{"compound": "orthorhombic V₆CrRu", "space_group": "Cmmm, #65", "system": "20 GPa", "method": "r²SCAN", "near-Fermi-level density of states (DOS, window half-width ≈ 0.2 eV) [states/eV per atom]": 0.943}
{"compound": "monoclinic CaSO₃", "space_group": "P2₁/c, #14", "method": "GGA-PBEsol", "remark": "doubtful", "harmonic mean of the directional hole effective masses [m₀]": 3.526}
{"compound": "orthorhombic CrI₂", "space_group": "Cmc2₁, #36", "method": "rVV10", "G_VRH [GPa]": 9.97, "E_Hill [GPa]": 25.45, "largest atomic spin magnetic moment [Bohr magnetons]": 3.766, "ν (Hill average)": 0.276, "measured": "ordered moment 2.95 μB (for Cr, 8 K, time-of-flight neutron powder diffraction)"}
{"compound": "BaMgAuSi2", "space_group": "I-4m2", "method": "MACE-MPA-0 (machine-learned potential)", "V/N [Å³ per atom]": 22.4}
{"compound": "MoWCoNi2Si4", "space_group": "C2", "system": "C2 order with 100% unlike pairs", "method": "HSEsol+SOC", "near-Fermi-level density of states (DOS, window half-width ≈ 0.4 eV) [states/eV per atom]": 0.316}
{"compound": "orthorhombic POBr₃", "space_group": "Pmn2₁, #31", "system": "lattice parameters set to POCl₃ values", "method": "MVS", "remark": "doubtful", "m_e* [m₀]": 2.42}
{"compound": "triclinic C₁₄H₁₄PtO₁₆", "space_group": "P1̄, #2", "method": "rVV10", "formation energy from the elements [eV per atom]": -0.77}
{"compound": "In5GaN5As", "space_group": "P3m1", "method": "HSE", "near-Fermi-level density of states (DOS, window half-width ≈ 0.4 eV) [states/eV per atom]": 0.077}
{"compound": "monoclinic ordered SnS₀.₅Se₁.₅", "space_group": "C2/m, #12", "system": "C2/m chemical order, 46% hetero-pairs", "method": "r2SCAN+D3(BJ)", "m_e* [m₀]": 0.56}
{"compound": "tetragonal Sr₂GaNbO₆", "space_group": "I4/m, #87", "method": "GGA-PBEsol", "compression modulus [GPa]": 171}
{"compound": "tetragonal Y₆In₃O₂", "space_group": "I4/mmm, #139", "method": "WC", "calculated E_g [eV]": 0.00}
{"compound": "tetragonal HgInGa₄Se₈", "space_group": "P4̄2m, #111", "system": "(001) plane strained biaxially by +1%, remaining dimensions unchanged", "method": "GGA-PBEsol", "near-Fermi-level density of states (DOS, window half-width ≈ 0.4 eV) [states/eV per atom]": 0.279}
{"compound": "CdSn4Se5", "space_group": "I4/m", "method": "r²SCAN", "remark": "without LO-TO splitting", "highest optical phonon frequency at Γ [1/cm]": 139}
{"compound": "tetragonal CsAgF₄", "space_group": "P4/mmm, #123", "system": "lattice parameters set to CsCuF₄ values", "method": "LDA", "near-Fermi-level density of states (DOS, window half-width ≈ 0.2 eV) [states/eV per atom]": 0.194}
{"compound": "CrS", "space_group": "P63/mmc", "method": "r²SCAN", "remark": "not the ground state", "crystal density [g/cm^3]": 4.176, "average distance from each atom to its closest neighbor [Å]": 2.557, "a-axis length [Å]": 3.578, "unit-cell parameter c [Å]": 6.029, "average Cr-site bond length (6 nearest neighbors) [Å]": 2.557, "measured": "density 4.85 g/cm³ (hexagonal), a = 3.455, c = 5.766 Å (NiAs type)"}
{"compound": "trigonal Li₂AgF₃", "space_group": "P3̄m1, #164", "system": "4.5 GPa", "method": "r2SCANh", "calculated E_g [eV]": 3.58}
{"compound": "paramontroseite VO₂", "system": "uniaxial [001] strain of -2%", "method": "LDA", "near-Fermi-level density of states (DOS, window half-width ≈ 0.4 eV) [states/eV per atom]": 0.612, "spin polarization near the Fermi level [%]": 64.32, "largest atomic spin magnetic moment [Bohr magnetons]": 0.979}
{"compound": "tetragonal KLiMoO₄", "space_group": "I4̄, #82", "method": "PET-OMAD-S (machine-learned potential)", "frequency of the lowest Γ-point optical mode (negative values denote imaginary frequencies) [1/cm]": 65.72}
{"compound": "NaHgPS4", "space_group": "I-4", "method": "BEEF-vdW", "V/N [Å³ per atom]": 28.0}
{"compound": "orthorhombic FeTi₂Si₂", "space_group": "Immm, #71", "method": "LDA", "near-Fermi-level density of states (DOS, window half-width ≈ 0.2 eV) [states/eV per atom]": 0.736}
{"compound": "orthorhombic Zn₆Hg₂S₆TeSe", "space_group": "Imm2, #44", "system": "+1.6% (001) biaxial strain", "method": "Stillinger-Weber (force field)", "V/N [Å³ per atom]": 22.9}
{"compound": "monoclinic C₂H₆Zn", "space_group": "P2₁/c, #14", "method": "HSE12", "remark": "doubtful", "m_e* [m₀]": 1.30}
{"compound": "monoclinic Li₂CaAsP", "space_group": "Cm, #8", "method": "rev-vdW-DF2", "remark": "doubtful: it includes the strain energy of another functional's geometry", "E − E(I4mm ordering) [meV per atom]": -3.399}
{"compound": "Ti4CoPd", "space_group": "P4/mmm", "method": "r²SCAN", "compression modulus [GPa]": 146}